Calculated properties

With r2SCAN, we obtain for KMn4AsSe3 (space group #6) a magnetic moment of 0.00 μB per atom.
Calculations on KNiCoSe2 (space group #21) with r2SCAN yield a crystallographic density Dx of 5.02 g/cc and a density of states at the Fermi level of 0.12 per eV per atom.
Calculations on Cr2VO6 (space group #136) with r2SCAN+U+rVV10 yield a crystallographic density Dx of 4.84 g/cc and a density of states at the Fermi level of 0.156 per eV per atom.
Calculations on AgTiF6 (space group #14) with r2SCAN+U yield a crystallographic density Dx of 4.17 g/cc and an energy above the convex hull of competing phases of 68 meV/atom.
With r2SCAN+rVV10, we obtain for TlBiInF7 (space group #8) a crystallographic density Dx of 7.22 g/cc, an energy above the convex hull of competing phases of 50 meV/atom and an E_coh of 3.94 eV/atom.
Calculations on KZnCrO3 (space group #160) with HSE06 yield a theoretical smallest direct gap of 4.34 eV.
In the lab, SnO2 (P42/mnm) shows a volume of 11.97 Å³/atom (diffraction). Calculations on rutile tin dioxide with r2SCAN yield a mean atomic volume of 12.1 A^3/atom.
Calculations on Ca4Mn2As2Se3 (space group #164) with r2SCAN+rVV10 yield a crystallographic density Dx of 4.17 g/cc and an E_coh of 4.41 eV/atom.
Calculations on PbCrS2Cl (space group #62) with PBE yield a mean atomic volume of 22.2 A^3/atom.
With r2SCAN linear response, we obtain for CsFeTe2 (space group #119) a spin-wave bandwidth (linear response) of 132 meV, a Weiss temperature from linear-response exchange parameters of -1047 K, a linear-response magnon speed of 59.9 km s⁻¹ and a linear-response MFA antiferromagnetic transition temperature T_N of 1041 K.
With r2SCAN+rVV10, we obtain for bismuth telluroiodide (BiTeI) (space group #160) a theoretical monolayer Eg,dir − Eg of 0.34 eV, an ionisation energy of a free-standing layer of 5.99 eV, a vacuum potential step across an isolated monolayer of 0.39 eV, a theoretical ΔEg (free-standing 1L − bulk) of 0.39 eV and a 2D magnetization M2D of a freestanding layer of 0 μB per nm².
Calculations on Na5Fe3O8 (space group #12) with r2SCAN yield a crystallographic density Dx of 4.04 g/cc, an energy above the convex hull of competing phases of 58 meV/atom and an E_coh of 4.28 eV/atom.